Task: estimate the r²SCAN result for ScZrRhCu in F-43m (+2.25% biaxial strain in the (001) plane).
Answer: V/N 17.5 Å³ per atom

Q: What does HISS give for Zr6Ti4ZnAg in I4/mmm?
A: The V/N is 20.2 Å³ per atom.

Q: What does LDA give for SrAg2Se2 in P-3m1?
A: The V/N is 22.8 Å³ per atom.

Q: What does r²SCAN+SOC give for B2 TiRu (under uniaxial strain of -4.5% in the [111] direction)?
A: The V/N is 14.2 Å³ per atom.
In the lab, unstrained TiRu (Pm-3m) shows a volume of 14.42 Å³/atom (diffraction).

Task: estimate the r²SCAN result for Ni3Sn in I4/mmm.
Answer: V/N 12.6 Å³ per atom
As measured, Ni3Sn (Fm-3m) has a volume of 13.37 Å³/atom (diffraction).

Q: What does r²SCAN+rVV10 give for Y4Fe4BC3 in I4mm?
A: The V/N is 14.9 Å³ per atom.

Task: estimate the PBEsol result for Al6PAs5 in P-4m2.
Answer: V/N 22.5 Å³ per atom

Q: What does TM give for ZrCdIn2 in P4/mmm?
A: The V/N is 21.0 Å³ per atom.

Task: estimate the LDA result for Ba2NiSi3 in Pmm2.
Answer: V/N 23.2 Å³ per atom

Q: What does r²SCAN give for SrYAl3Ga in R3m?
A: The V/N is 21.3 Å³ per atom.

Task: estimate the r²SCAN result for CsRbAu2 in P4/mmm.
Answer: V/N 36.7 Å³ per atom

Task: estimate the BLYP result for ScZrRuPt in F-43m (+1% isotropic strain within the (001) plane).
Answer: V/N 18.5 Å³ per atom

Q: What does HSE06 give for Ce2Ru2Zn in Immm?
A: The V/N is 19.4 Å³ per atom.

Q: What does LDA give for B2 RuAl?
A: The V/N is 12.9 Å³ per atom.
Experimentally, RuAl (Pm-3m) has a volume of 13.39 Å³/atom (diffraction).

Q: What does HSE06 give for VNb2CN2 in I4/mmm?
A: The V/N is 10.2 Å³ per atom.

Task: estimate the HSE06 result for YAu5 in F-43m.
Answer: V/N 19.5 Å³ per atom

Task: estimate the BEEF-vdW result for CoCuAl in I4mm.
Answer: V/N 12.1 Å³ per atom

Task: estimate the HSE06 result for In4BNP4 in R3m.
Answer: V/N 20.6 Å³ per atom

Q: What does PET-OMAD-S (machine-learned potential) give for SrPb3S4 in R-3m?
A: The V/N is 26.1 Å³ per atom.

Q: What does LDA give for SnGe3 in R-3m?
A: The V/N is 24.5 Å³ per atom.

Task: estimate the optB88-vdW result for NbRh2 in Cmmm.
Answer: V/N 15.2 Å³ per atom

Q: What does PBEsol give for rock-salt LaSb in Fm-3m?
A: The V/N is 33.5 Å³ per atom.
Experimentally, it has a volume of 34.17 Å³/atom (diffraction).

Task: estimate the r²SCAN result for Mg2HfTiO6 in R3 (under uniaxial strain of +1.5% in the [0001] direction).
Answer: V/N 10.8 Å³ per atom

Task: estimate the HSE06 result for Ga2NP in P-4m2.
Answer: V/N 15.4 Å³ per atom

Q: What does HSE06 give for Na2LaBiS4 in P2/m?
A: The V/N is 24.7 Å³ per atom.

Task: estimate the BLYP result for Ni2AuSn2 in P3m1 (at a pressure of 12 GPa).
Answer: V/N 17.1 Å³ per atom

Q: What does r²SCAN+D3(BJ)+SOC give for BeCdSSe in Pmc2_1?
A: The V/N is 20.5 Å³ per atom.

Q: What does r²SCAN+rVV10 give for RbBiOTe in R3m?
A: The V/N is 26.6 Å³ per atom.

Q: What does r²SCAN+SOC give for Cs2ZnTiTe4 in I-42m?
A: The V/N is 37.8 Å³ per atom.

Q: What does mBEEF give for Sr2ZrPdO6 in Fm-3m?
A: The V/N is 13.1 Å³ per atom.

Task: estimate the PET-OMAD-S (machine-learned potential) result for NaLiSrBr4 in Cm.
Answer: V/N 30.6 Å³ per atom

Task: estimate the Tersoff (force field) result for GeSi2 in I-4m2.
Answer: V/N 20.8 Å³ per atom